crystal & space group & system & method & volume [Å³ per atom] & measured \\
\hline
ZrSrO$_{2}$Se & P4mm, #99 & - & PBEsol & 19 & - \\
LiI & P$\bar{3}$m1, #164 & - & LDA & 30 & LiI (Fm-3m): volume = 27.00 Å³/atom (diffraction) \\
Li2PbGeTe3Se & Cm & - & optPBE-vdW & 30 & - \\
La5Si & Cmmm & - & PBEsol & 29 & - \\
MnNi3Ga2 & P-3m1 & - & OFR2 & 12 & - \\
ordered Sc$_{0.5}$In$_{0.5}$N & Pmmn, #59 & - & PBEsol & 12 & - \\
Tl2LiYI6 & Fm-3m & - & WC & 38 & - \\
CuAlRu$_{2}$ & R$\bar{3}$m, #166 & - & r2SCAN & 13 & - \\
Al$_{2}$O$_{3}$ & P6$_{3}$/mmc, #194 & at a pressure of 8 GPa & rSCAN & 9 & Al2O3 (R-3c) at ambient pressure: volume = 8.49 Å³/atom (diffraction) \\
tetragonal HfO$_{2}$ & - & - & PET-OMat-S+D3(BJ) (machine-learned potential) & 11 & HfO2 (P21/c): volume = 11.53 Å³/atom (diffraction) \\
HgBeGe$_{2}$As$_{4}$ & I$\bar{4}$2m, #121 & - & r2SCAN & 22 & - \\
GaIn$_{2}$Y$_{2}$N$_{5}$ & R$\bar{3}$m, #166 & under biaxial strain of -0.75% in the (10$\bar{1}$0) plane & r2SCANh & 13 & - \\
cubic NbBaO$_{3}$ & - & - & r2SCAN & 14 & volume = 13.18 Å³/atom (diffraction) \\
AlCuPtNi & Pmmm, #47 & - & AM05 & 12 & - \\
Al$_{2}$MgGe$_{2}$ & P$\bar{3}$m1, #164 & - & SevenNet-0 (machine-learned potential) & 20 & - \\
Cd$_{2}$CaK$_{2}$Te$_{4}$ & C2/m, #12 & - & r2SCAN+SOC & 35 & - \\
B$_{4}$N$_{2}$PAs & P3m1, #156 & - & HSE06 & 9 & - \\
Cu$_{4}$Zr$_{3}$Ge$_{2}$ & P$\bar{6}$2m, #189 & - & r2SCAN+D3(BJ) & 16 & - \\
AuRb$_{2}$CsF$_{4}$ & Imm2, #44 & - & HSE06 & 23 & - \\
YbCs$_{2}$Cl$_{4}$ & I4/mmm, #139 & at a pressure of 3 GPa & r2SCAN & 32 & - \\
AlZr3Ti2 & P4/mmm & - & r2SCAN+SOC & 20 & - \\
Hf$_{2}$GeN & P6$_{3}$/mmc, #194 & - & MS-PBEl & 15 & - \\
AgZnAsO$_{4}$ & Cmcm, #63 & - & MACE-MPA-0+D3(BJ) (machine-learned potential) & 12 & - \\
Cu$_{2}$SrSi$_{2}$ & I4/mmm, #139 & - & r2SCAN & 17 & volume = 17.64 Å³/atom (diffraction) \\
PdGa & Pm-3m & - & PBEsol & 14 & PdGa (P213): volume = 14.68 Å³/atom (295 K, diffraction) \\
Hf$_{3}$Ge$_{3}$N$_{8}$ & R$\bar{3}$m, #166 & - & PBEsol & 12 & - \\
PdSb$_{2}$ & Pnnm, #58 & - & PBEsol & 23 & PdSb2 (Pa-3): volume = 22.45 Å³/atom (diffraction) \\
ordered In$_{0.5}$Al$_{0.5}$P$_{0.25}$Sb$_{0.75}$ & R3m, #160 & under biaxial strain of -3% in the (0001) plane & HSE06 & 28 & - \\
AuCuPd$_{2}$ & P4/mmm, #123 & - & PBEsol & 14 & - \\
InGaAlN3 & Cm & - & PET-OMAD-S+D3(BJ) (machine-learned potential) & 12 & - \\
Al$_{2}$BAs$_{3}$ & P3m1, #156 & - & PBEsol & 20 & - \\
LuAsTe & P4/nmm, #129 & - & r2SCAN & 24 & - \\